Calculated properties

Compound	Symmetry	Case	measured	Functional	Remark	Result
Hf3Mo2C2N3	R3m, #160	under 5 GPa	-	HSE	-	mean atomic volume 11.2 Å³ per atom
In2Cu2Sn3	I4/mmm, #139	-	-	MS1	-	density of states within about 0.2 eV of the Fermi energy 0.430 states/eV per atom
NaIn2TiCl6	R-3, #148	-	-	r²SCAN	-	formation energy -1.56 eV/atom
Ca4N2Se	Cmcm	at 15 GPa	-	HSE	-	computed band gap 1.90 eV
FeNi4Cd3	P4/mmm, #123	-	-	MACE-MPA-0 (machine-learned potential)	-	C44 73.87 GPa; Poisson's ratio (Voigt–Reuss–Hill average) 0.348; longitudinal wave speed cL in a polycrystal 4.356 km s⁻¹; polycrystalline transverse sound velocity 2.105 km s⁻¹; Debye temperature derived from elastic moduli 288.8 K
sodium tin trichloride	Pm, #6	same cell size and shape as CuSnCl3	-	RS-DDH	-	computed band gap 4.87 eV
CrPt3Se8	C2/m	-	-	DFT-LDA	-	density of states within about 0.4 eV of the Fermi energy 0.301 states/eV per atom; spin polarization near the Fermi level 21.23 %; largest atomic spin magnetic moment 2.635 μB
Zr2S3Se	Fmm2, #42	under 16 GPa	-	HSE06+D3(BJ)	-	mean atomic volume 16.0 Å³ per atom
TiNi2Pt	P4/mmm, #123	-	-	GGA-PBEsol	-	mean atomic volume 12.5 Å³ per atom
Tb3Ga5O12	Ia-3d	-	-	TASK	-	net magnetization 0.90 μ_B/atom
Sn2Ge3S5	Immm, #71	-	-	r²SCAN	-	formation energy -0.23 eV/atom
Ba2SrCaTe4	P2/m, #10	-	-	GGA-PBEsol	-	min. optical phonon freq. at Γ (imag. as negative) 43.55 cm⁻¹
C2H4N4	Cc	-	-	B3LYP	-	computed band gap 6.82 eV
LaIrPtSi2	P4/nmm, #129	-	-	GGA-PBEsol	-	bulk modulus 172 GPa
V2W2C3	C2/m, #12	-	-	GGA-PBEsol	-	formation energy -0.31 eV/atom
zinc metagermanate ilmenite	-	-	-	DFT-LDA	-	average electron effective mass 0.24 m0
Ni12AlSi3	P4/mmm, #123	-	-	PBEsol+SOC	-	computed band gap 0.00 eV
Ni3AgCu2Sb2	R3m	-	-	r²SCAN	-	computed band gap 0.00 eV
Cu7Cd	Fm-3m	at 20 GPa	-	DFT-LDA	-	density of states within about 0.2 eV of the Fermi energy 0.280 states/eV per atom
ilmenite cadmium titanate	-	-	-	GGA-PBEsol	doubtful	direction-averaged hole mass mh (harmonic mean) 1.388 m0
RhCo6	C2/m, #12	-	-	GGA-PBEsol	-	mean atomic volume 10.9 Å³ per atom
HfTa4	Fmmm, #69	-	-	r²SCAN	-	density ρ 15.96 g/cm^3; mean nearest-neighbour distance 2.844 Å; lattice constant a 3.352 Å; unit-cell parameter b 4.731 Å; c 23.68 Å; Hf-site bond length averaged over the 8 nearest neighbours 2.947 Å
C6H12O6Re2S2	P-1, #2	under 8 GPa	-	HSE	-	average electron effective mass 2.04 m0
Pb2Hg2SeTe3	Cm, #8	-	-	MACE-MPA-0 (machine-learned potential)	without LO-TO splitting	highest optical phonon frequency at Γ 140 cm⁻¹
dicobalt boride	I4/mcm, #140	-1% [110] uniaxial strain	Co2B (I4/mcm): net moment 0.54 μB/atom (at a low temperature, by magnetometry, on a single crystal)	HSE12s	doubtful: the cell isn't fully relaxed	net magnetization 1.35 μ_B/atom
Mg2CoZn3	R-3m	-	-	GGA-PBEsol	without LO-TO splitting	highest optical phonon frequency at Γ 311 cm⁻¹
GdPd2Si2	I4/mmm, #139	-1.5% [001] uniaxial strain	-	HSE03	-	density of states within about 0.2 eV of the Fermi energy 0.362 states/eV per atom; spin polarization near the Fermi level -4.42 %; largest atomic spin magnetic moment 7.098 μB
BaSrScHfO6	F-43m, #216	-	-	r²SCAN	-	mean atomic volume 14.3 Å³ per atom
Heusler MnCo2Sn	-	-	-	PBEsol+DMFT	-	largest local d moment surviving at long times in the paramagnet 3.516 μB; maximum instantaneous local moment of a d shell 3.672 μB
Na2HI	P4/mmm, #123	-	-	MS0	-	direction-averaged hole mass mh (harmonic mean) 1.483 m0; median photon energy of the optical transitions 7.387 eV
CuAgZnBr4	P1, #1	P1 ordering, 50% unlike pairs	-	HSE	doubtful: it includes the strain energy of another functional's geometry	total energy with respect to the P222-ordered phase 32.19 meV/atom
CsPo	F-43m	-	-	PET-MAD-S 1.6 (machine-learned potential)	-	Voigt–Reuss–Hill shear modulus 3.06 GPa; Hill-averaged Young's modulus 7.70 GPa; Poisson's ratio (Voigt–Reuss–Hill average) 0.256; longitudinal wave speed cL in a polycrystal 1.801 km s⁻¹; polycrystalline transverse sound velocity 1.031 km s⁻¹; Debye temperature derived from elastic moduli 73.85 K